Computed values

According to HSE06 hybrid DFT, monoclinic SrBiF<sub>5</sub> in No. 15 has an atomic volume of 14.7 Å³ per atom.
According to r2SCAN meta-GGA, tetragonal Hf<sub>8</sub>Ti<sub>4</sub>OsRu<sub>3</sub> in No. 139 has an atomic volume of 18.3 Å³ per atom.
At the r2SCAN meta-GGA level, hexagonal HfTaB<sub>4</sub> in No. 191 shows an atomic volume of 9.5 Å³ per atom.
At the DFT-LDA level, PtTaNbS4Se2 in Cm shows an atomic volume of 18.8 Å³ per atom.
At the SevenNet-l3i5 (machine-learned potential) level, NaO in P63/mmc shows an atomic volume of 12.9 Å³ per atom. Measurements on NaO (P-62m) find a volume of 12.40 Å³/atom (diffraction).
According to DFT (PBEsol), rhombohedral NaHgF<sub>3</sub> in No. 161 has an atomic volume of 15.0 Å³ per atom.
According to r2SCAN+rVV10, monoclinic Zr<sub>4</sub>Ir<sub>4</sub>Si<sub>3</sub>Ge in No. 6 has an atomic volume of 16.1 Å³ per atom.
At the HSE06 hybrid DFT level, Ac2Cu2O2SeS in Imma shows an atomic volume of 18.9 Å³ per atom.
At the DFT (PBEsol) level, tetragonal PtCo<sub>8</sub> in No. 139 shows an atomic volume of 11.0 Å³ per atom.
At the DFT (PBEsol) level, orthorhombic MgCdZnS<sub>3</sub> in No. 44 shows an atomic volume of 22.1 Å³ per atom.
According to PET-OMAD-S (machine-learned potential), tetragonal SrGaN in No. 129 has an atomic volume of 18.1 Å³ per atom.
At the DFT (PBEsol) level, In2GaF6 in C2/m shows an atomic volume of 14.5 Å³ per atom.
At the optPBE-vdW level, AlGaPbBr6 in R3 shows an atomic volume of 35.1 Å³ per atom.
According to DFT (PBEsol), triclinic Au<sub>2</sub>C<sub>3</sub>Se<sub>3</sub> in No. 2 has an atomic volume of 18.9 Å³ per atom.
According to DFT (PBEsol), orthorhombic TiMoFe in No. 74 has an atomic volume of 14.1 Å³ per atom.
According to SevenNet-l3i5 (machine-learned potential), monoclinic zirconium disilicide in No. 11 has an atomic volume of 16.9 Å³ per atom. When ZrSi2 (Cmcm) is measured, the volume is 16.71 Å³/atom (diffraction).
According to DFT (PBEsol), trigonal Ba<sub>7</sub>Sr<sub>4</sub>Ca in No. 164 has an atomic volume of 54.3 Å³ per atom.
At the PET-OMat-S (machine-learned potential) level, SrBiO3 in C2/m shows an atomic volume of 16.2 Å³ per atom. In the lab, SrBiO3 (P21/c) shows a volume of 15.38 Å³/atom (diffraction).
At the HSE06 hybrid DFT level, trigonal Cd<sub>6</sub>SSe<sub>5</sub> in No. 157 shows an atomic volume of 28.4 Å³ per atom.
According to r2SCAN meta-GGA, beta-magnesium silver antimonide in No. 129 has an atomic volume of 22.2 Å³ per atom. Experiment gives MgAgSb (I-4c2) a volume of 22.27 Å³/atom (diffraction).
According to r2SCAN meta-GGA, rhombohedral Ru<sub>2</sub>CoNi in No. 166 (remark: doubtful) has an atomic volume of 12.3 Å³ per atom.
According to r2SCAN meta-GGA, orthorhombic Ni<sub>3</sub>PtAg<sub>2</sub>Cu<sub>2</sub>Al<sub>8</sub> in No. 42 has an atomic volume of 13.7 Å³ per atom.
According to SevenNet-l3i5 (machine-learned potential), monoclinic Zr<sub>8</sub>Ir<sub>3</sub>Rh<sub>3</sub>Co<sub>2</sub> in No. 8 has an atomic volume of 18.1 Å³ per atom.
According to HSE06+D3, orthorhombic ordered HfS<sub>0.5</sub>Se<sub>1.5</sub> in No. 31 has an atomic volume of 25.2 Å³ per atom.